At the EAM (force field) level, Ni3Fe [R-3m] (-1% uniaxial strain along [11-20]) shows a strain energy per atom of 0.656 meV atom⁻¹ and a tension-positive uniaxial stress of -2.023 GPa. According to PBE, zincblende magnesium selenide (remark: doubtful; without LO-TO splitting) has a highest phonon wavenumber at q = 0 (without LO–TO splitting) of 262 cm⁻¹. According to GW (G0W0@PBEsol), W2Se3Te [P3m1] (at 8 GPa) has a computed direct gap Eg,dir of 1.616 eV. According to WC, wurtzite indium monophosphide (+2% biaxial strain in the (0001) plane) has a strain energy per atom of 8.539 meV atom⁻¹ and a direction-averaged in-plane stress σip (positive for tension) of 2.599 GPa. At the MACE-MPA-0 (machine-learned potential) level, cubic strontium nickel tungstate (-1.6% biaxial strain in the (111) plane) shows an average volume per atom of 12.6 Å³ per atom. Experimentally, unstrained Sr2NiWO6 (I4/m) has a volume of 12.22 Å³/atom (diffraction). According to PBEsol, Ge2SiC [Cm, #8] has a density of states within about 0.2 eV of the Fermi energy of 0.083 states/eV per atom. At the r2SCAN level, MoWN2 [P3m1] shows a volumetric mass density of 12.52 g/cm3, an average nearest-neighbor distance ⟨dNN⟩ of 2.167 Å, a lattice parameter along the a axis of 2.862 Å and a c of 17.27 Å. According to PBEsol+D3, Zn3SeTe2 [P3m1] has a harmonic average of the effective mass of holes over crystal directions of 0.193 m_e, a Hill shear modulus of 21.23 GPa, an isotropic Young's modulus in the Voigt–Reuss–Hill (VRH) scheme of 56.78 GPa, a C11 of 92.87 GPa and a C12 of 44.51 GPa. At the PBEsol level, CsCl-type LaHg [Pm-3m, #221] (+3% biaxial strain in the (001) plane) (remark: without LO-TO splitting) shows a highest phonon wavenumber at q = 0 (without LO–TO splitting) of 79 cm⁻¹. At the PBE level, SbIn [Pm-3m, #221] (on the lattice of RhIn) shows a density of states within about 0.2 eV of the Fermi energy of 0.402 states/eV per atom, a mean Fermi velocity ⟨vF⟩ of 16.25 10⁵ m/s, an isotropic Young's modulus in the Voigt–Reuss–Hill (VRH) scheme of 139.4 GPa, a C11 of 349.8 GPa, a C12 of 328.2 GPa and a C44 of 115.9 GPa. Measurements on unstrained SbIn (zincblende, F-43m) find a Young's modulus of 61.9 GPa (isotropic polycrystal average). According to r2SCAN, Pt5InAl [P4/mmm, #123] has a formation energy from the elements of -0.54 eV/atom. At the GLLB-SC level, AsTaO4 [Cmmm, #65] (at 3 GPa) shows a harmonic average of the effective mass of holes over crystal directions of 1.632 m_e.